DFT results

1. tetragonal Mg6LaHf in #123: PET-OMat-S (machine-learned potential) lowest optical phonon at the zone centre (negative if imaginary) 33.91 cm⁻¹
2. hexagonal SnMgSe2 in #186, +1.6% uniaxial strain along [1-100]: BEEF-vdW (remark: doubtful: the differences between the cells may be largely numerical noise or rounding; without LO-TO splitting) highest zone-center phonon frequency 289 cm-1
3. rhombohedral ScIn2AlN4 in #166, +3.6% biaxial strain in the (0001) plane, other dimensions held: DD-PBE0 calculated smallest direct gap 2.168 eV
4. trigonal BaMgAu2Zn2 in #164: MACE-MPA-0 (machine-learned potential) (remark: without LO-TO splitting) highest zone-center phonon frequency 190 cm-1
5. CuBrCl in P21/m: HSE06+D3(BJ) (remark: doubtful) calculated band gap 1.69 eV
6. perovskite SrFeO3, +3% biaxial strain in the (110) plane: rVV10 net magnetic moment 0.70 μB/atom; vs experiment: unstrained SrFeO3 (Pm-3m): saturation moment per atom 0.7 μB (in a saturating field, 4 K, pulsed-field magnetization along [111])
7. rhombohedral Ti4Pt in #166: PET-MAD-S 1.6 (machine-learned potential) volume 16.2 Å³/atom
8. tetragonal Zr8Pt2AgAu in #139, -2.4% biaxial strain in the (100) plane: MACE-MPA-0 (machine-learned potential) volume 20.0 Å³/atom
9. orthorhombic ScSi2 in #63: DFT-LDA volume 15.9 Å³/atom; vs experiment: ScSi2 (P6/mmm): volume 15.02 Å³/atom (diffraction)
10. tetragonal AgGa3As2Te2 in #115: HISS calculated band gap 1.12 eV
11. orthorhombic GeTiO4 in #65: SevenNet-0 (machine-learned potential) volume 10.3 Å³/atom
12. Nb4B2SnSe in P-6m2: DFT-LDA formation energy -0.66 eV/atom
13. SrSc2HfO6 in P-3m1: PET-OMAD-S (machine-learned potential) bulk modulus 148 GPa
14. trigonal HgZn3S3Te in #156: r2SCAN+D4 volume 22.8 Å³/atom
15. B1 MgSe: G0W0+BSE refractive index at 589 nm with excitons 2.689; vs experiment: refractive index 2.44 (rock salt, at 589 nm)
16. hexagonal NbSe in #194: PET-MAD-S 1.6 (machine-learned potential) volume 17.6 Å³/atom